Formula  Symmetry  System  Theory  Remark  Result  lab value
ordered Ge$_{0.125}$Si$_{0.875}$  P$\bar{4}$m2  neutral Ge monovacancy, 64-atom supercell  DD-RSH-CAM  doubtful  calculated maximum gap around the Fermi energy 0.238 eV; calculated energy of the lowest unoccupied state relative to the highest occupied state 0.238 eV; net spin magnetization integrated over the cell 0.000 μB  -
CaZrF$_{6}$  Cmme  Na-on-Ca substitution, 1/4 substitution  HISS  -  calculated maximum gap around the Fermi energy 8.830 eV; calculated energy of the lowest unoccupied state relative to the highest occupied state 0.000 eV; net spin magnetization integrated over the cell 1 μB; largest atomic spin magnetic moment 0.208 μB  -
In$_{2}$SnMoO$_{8}$  Cmmm  neutral In monovacancy, 24-atom supercell  HSE06  doubtful  calculated maximum gap around the Fermi energy 1.544 eV  -
Cd$_{3}$ZnS$_{3}$Te  Cm  Mn-on-Zn substitution, 1/4 substitution  HSE06  -  calculated maximum gap around the Fermi energy 1.221 eV; calculated energy of the lowest unoccupied state relative to the highest occupied state 1.221 eV; net spin magnetization integrated over the cell 5 μB; largest atomic spin magnetic moment 4.507 μB  -
ordered GeSe$_{0.75}$Te$_{0.25}$  Pm  -  evGW0@r2SCAN  -  calculated maximum gap around the Fermi energy 1.022 eV; calculated energy of the lowest unoccupied state relative to the highest occupied state 1.022 eV  -
MgBe$_{2}$N$_{2}$  P$\bar{3}$m1  neutral Mg monovacancy, 45-atom supercell  mBJ  doubtful: the moment doesn't fit the electron count, so bands are partly filled on this k-mesh  calculated maximum gap around the Fermi energy 5.782 eV; calculated energy of the lowest unoccupied state relative to the highest occupied state 0.000 eV  -
YInO$_{3}$  Pnma  Ag-on-In substitution, 1/8 substitution  PBEsol  doubtful  calculated maximum gap around the Fermi energy 1.447 eV  undoped YInO3 (P63cm): band gap = 3.8 eV (powder, diffuse reflectance edge)
Cd$_{3}$Ga$_{2}$GeO$_{8}$  Cm  -  HSE06  -  calculated maximum gap around the Fermi energy 2.080 eV; calculated energy of the lowest unoccupied state relative to the highest occupied state 2.080 eV  -